Calculated properties

formula & symmetry & system & measured & functional & remark & result \\
\hline
(101̄0) Ni1 Pd1 surface & R3̄m, #166 & 6.1 Å thick film & - & CHGNet 0.3.0 (machine-learned potential) & - & specific surface energy 1.23 J m-2 \\
Br7 Cl1 Hf1 Zr1 & P1, #1 & - & - & PBE+D3(BJ) & - & atomic volume 31.8 Å³ per atom \\
Al2 Ga1 In1 Sb4 & Pm, #6 & - & - & GGA-PBEsol & - & length of lattice vector a 7.636 Å; unit-cell parameter b 4.417 Å; unit-cell parameter c 7.647 Å \\
As2 P2 Tl1 Y3 Zn1 & Cmm2, #35 & - & - & GGA-PBE & doubtful & m_h* (harmonic average over directions) 0.823 m₀ \\
(001) ε-cobalt monosilicide surface & - & 8.9 Å thick film & - & optB86b-vdW & doubtful: it includes the strain energy of another functional's geometry & specific surface energy 2.27 J m-2 \\
(101̄0) ordered Sn₀.₅Ge₀.₅ surface & P6₃mc, #186 & 3.7 Å film with H-terminated surfaces & - & LDA & - & calculated band gap 1.27 eV \\
ordered WSe₁.₇₅Te₀.₂₅ & P3m1, #156 & Sb replacing Se (site 7 of 7), 1/21 substitution & - & r2SCAN+rVV10 & - & length of lattice vector a 3.346 Å; unit-cell parameter c 26.56 Å; mean dopant–neighbour distance over the 3 closest atoms 2.737 Å; volume change per atom 0.573 % \\
ordered W₀.₂₅Mo₀.₇₅Te₂ & P6̄m2, #187 & Sb replacing Te (site 2 of 4), 12.5% Sb-doped & - & rev-vdW-DF2 & - & length of lattice vector a 3.511 Å; unit-cell parameter c 28.05 Å; mean dopant–neighbour distance over the 3 closest atoms 2.797 Å; volume change per atom -1.699 % \\
S3 Se1 Te1 Zn5 & Cm, #8 & - & - & GGA-PBE & - & length of lattice vector a 6.923 Å; unit-cell parameter b 3.997 Å; unit-cell parameter c 16.52 Å \\
Ga1 S1 Se1 Tl1 & P6̄m2, #187 & As replacing S, 1/8 substitution & - & rVV10 & doubtful & total spin moment m_s of the cell 0.330 μB; maximum spin magnetic moment on a single atom 0.031 μB \\
Ag3 Cu1 Hf2 Sc2 & I4mm, #107 & - & - & GGA-PBEsol & - & average DOS within approximately ±0.4 eV of the Fermi level 1.047 states/eV per atom; formation energy referenced to the P4/mmm phases of ScHfCu₂ and ScHfAg₂ 14.65 meV/atom \\
aluminum tantalate & Cmmm, #65 & W replacing Ta, 1/4 substitution & - & GGA-PBEsol & - & length of lattice vector a 6.379 Å; unit-cell parameter b 6.536 Å; unit-cell parameter c 2.954 Å; mean dopant–neighbour distance over the 6 closest atoms 1.965 Å; volume change per atom -0.863 % \\
(110) C3 Hf2 Ti1 surface & I4/mmm, #139 & 9.1 Å thick film & - & rev-vdW-DF2 & - & E_vac − E_F 4.31 eV \\
ordered In₀.₅Ga₀.₅Sb & Cm, #8 & - & - & GGA-PBEsol & - & length of lattice vector a 14.68 Å; unit-cell parameter b 8.901 Å; unit-cell parameter c 10.65 Å; theoretical density 5.632 g/cm^3; average nearest-neighbour interatomic distance 2.702 Å; β (conventional cell) 133.5 degrees \\
ordered Sb₂Se₁.₅Te₁.₅ & - & Cl replacing Se (6-fold site) in a sheet, 1/6 substitution & - & LDA & doubtful & E_vac − E_F 4.50 eV \\
Al4 Ga1 In1 O12 Sc2 & P1, #1 & - & - & MACE-MPA-0 (machine-learned potential) & - & aggregate shear-wave velocity V_S 4.251 km s⁻¹; Debye temperature from elastic constants 627.0 K \\
ordered WS₁.₅Se₀.₅ & Pmn2₁, #31 & Bi replacing Se, 1/4 substitution & - & PBE0 & - & calculated largest E_g near the Fermi energy 0.751 eV; calculated energy separation between the highest filled and lowest empty states 0.000 eV \\
lanthanum yttrium oxide & C2/m, #12 & neutral O-site vacancy (site 1 of 3), 30-atom supercell, referenced to the pure elements & - & MACE-MPA-0 (machine-learned potential) & - & defect formation enthalpy ΔH_f 5.96 eV \\
As1 Fe2 P1 Te6 & - & ultrathin sheet & - & RPBE & - & maximum spin magnetic moment on a single atom 0.052 μB \\
Mo1 Nb1 S4 & P3̄m1, #164 & - & - & GGA-PBE & doubtful & average DOS within approximately ±0.4 eV of the Fermi level 0.351 states/eV per atom \\
(001) rock-salt calcium selenide surface & - & 14.7 Å thick film & CaSe (Fm-3m): electron affinity 2.32 eV (temperature dependence of conductivity and thermionic emission) & GGA-PBE & - & EA 2.61 eV \\
Mg1 O4 Si1 Zn1 & I2₁2₁2₁, #24 & - & - & LDA & doubtful: it includes the strain energy of another functional's geometry & formation enthalpy -2.75 eV per atom \\
ordered Sn₀.₅Si₀.₅O₂ & Pmmm, #47 & - & - & GGA-PBEsol & - & ω_max(Γ) of the simulation cell 900.2 cm-1 \\
Mo1 Si8 Ti3 & Imm2, #44 & neutral Mo antisite on the Ti site (site 2 of 2), 36 atoms/cell & - & GGA-PBE & - & mean outward NN displacement Δr around the defect -0.013 Å; maximum host-atom displacement 0.195 Å \\